DFT results

crystal, symmetry, case, method, result, experimental value
D022 VAl3, -, "Co_V defect, 1 in 9", r²SCAN, lattice constant a 3.750 Å; lattice constant c 8.165 Å; average distance from the dopant site to its 12 nearest neighbors 2.710 Å; ΔV/V (per-atom volumes) -0.629 %, -
In7As2Sb5, P1, "Se_As defect (site 2 of 2), 1 in 4", r²SCAN, lattice constant a 4.588 Å; lattice constant b 10.18 Å; lattice constant c 11.18 Å; average distance from the dopant site to its 4 nearest neighbors 2.792 Å; ΔV/V (per-atom volumes) 1.208 %, -
Cs2TlSb, Imm2, -, HSE, lattice constant a 4.642 Å; lattice constant b 6.424 Å; lattice constant c 12.51 Å; volumetric mass density 5.269 g/cm³; nearest-neighbor distance averaged over all atoms 3.470 Å; minimum nearest-neighbour distance 2.986 Å, -
PtSi4P4, P1, "As_P defect (site 3 of 4), 25% As", r²SCAN, lattice constant a 5.127 Å; lattice constant b 6.040 Å; lattice constant c 6.195 Å; average distance from the dopant site to its 4 nearest neighbors 2.433 Å; ΔV/V (per-atom volumes) 3.161 %, -
BaCu6As2, P4/mmm, "P substituting for As, 1 in 8", r²SCAN, lattice constant a 4.149 Å; lattice constant c 8.782 Å; average distance from the dopant site to its 5 nearest neighbors 2.344 Å; ΔV/V (per-atom volumes) -0.678 %, -
TaV2C2, R-3m, -, r²SCAN, lattice constant a 3.020 Å; lattice constant c 21.02 Å, -
Sc6AlN7, I4/mmm, "Zr_Sc defect (site 1 of 3), 16.7% Zr", r²SCAN, lattice constant a 3.165 Å; lattice constant c 31.11 Å; average distance from the dopant site to its 6 nearest neighbors 2.226 Å; ΔV/V (per-atom volumes) 1.101 %, -
zinc-blende CdS, F-43m, "Sb_Cd defect, 1 in 16", r²SCAN, lattice constant a 5.929 Å; average distance from the dopant site to its 4 nearest neighbors 2.683 Å; ΔV/V (per-atom volumes) 2.337 %, -
FeAu2Zn, Fm-3m, -, GGA-PBEsol, lattice constant a 6.206 Å; volumetric mass density 14.32 g/cm³; nearest-neighbor distance averaged over all atoms 2.687 Å; Fe–neighbour distance averaged over the 8 closest atoms 2.687 Å, -
Co3InN, Pm-3m, -, r²SCAN, lattice constant a 3.821 Å, a = 3.854 Å (powder diffraction)
SrIr2SnSb, P4/nmm, -, r²SCAN, lattice constant a 4.445 Å; lattice constant c 11.09 Å; volumetric mass density 10.79 g/cm³; nearest-neighbor distance averaged over all atoms 2.786 Å; minimum nearest-neighbour distance 2.599 Å, -
Si, -, "Nb_Si defect, 1 in 32", r²SCAN, lattice constant a 5.468 Å; average distance from the dopant site to its 4 nearest neighbors 2.514 Å; ΔV/V (per-atom volumes) 1.563 %, -